Simulation summary

| compound | symmetry | functional | B0 [GPa] | lab value |
|---|---|---|---|---|
| monoclinic MoFe₇As₁₆ | P2/m | r2SCAN | 115 | - |
| trigonal SrZn₂As₂ | P3̄m1 | r2SCAN | 62 | - |
| hexagonal ErRe₂ | P6₃/mmc | r2SCAN | 222 | - |
| 1T'-tantalum ditelluride | C2/m | r²SCAN+rVV10 | 41 | - |
| trigonal Ta₂CSe | P3̄m1 | r2SCAN | 70 | - |
| monoclinic RbKCu₂Te₂ | P2/m | r2SCAN | 22 | - |
| Th4Os3 | I-43d | r2SCAN | 108 | - |
| B1 lanthanum phosphide | - | r2SCAN | 76 | bulk modulus 67 GPa |
| triclinic KFeGe₃O₈ | P1̄ | r²SCAN+U | 45 | - |
| cubic Ir₇Si₁₇ | Fm3̄m | r2SCAN | 178 | - |
| tetragonal boron arsenide | P4₂/mnm | r2SCAN | 129 | BAs (zinc blende, F-43m): bulk modulus 148 GPa |
| hexagonal Ti₉In₄C₆ | P6₃/mmc | r2SCAN | 151 | - |
| ThCr2Si2-type LaCo₂Si₂ | I4/mmm | r2SCAN | 110 | - |
| KTi2O3 | P-3m1 | PBEsol | 151 | - |
| cubic PaAuIn | F4̄3m | r2SCAN | 97 | - |
| orthorhombic Co₉Ge | Cmmm | r2SCAN | 190 | - |
| tetragonal CsK₂TlNbO₃F₃ | I4mm | r²SCAN+rVV10 | 45 | - |
| monoclinic MnIr₅ | P2/m | r2SCAN | 313 | - |
| monoclinic GaHfSe₃ | C2/m | r²SCAN+rVV10 | 28 | - |
| hexagonal W₃₅C₃₇ | P6̄m2 | r2SCAN | 401 | - |
| orthorhombic ordered SnSe₀.₅S₀.₅ | Pmc2₁ | r²SCAN+rVV10 | 32 | - |
| Ag2MgGeO4 | I-4 | r2SCAN | 103 | - |
| cubic indium germanate | Fd3̄m | r2SCAN | 229 | - |
| hexagonal ScTi₃Ni₁₂ | P6̄m2 | r2SCAN | 200 | - |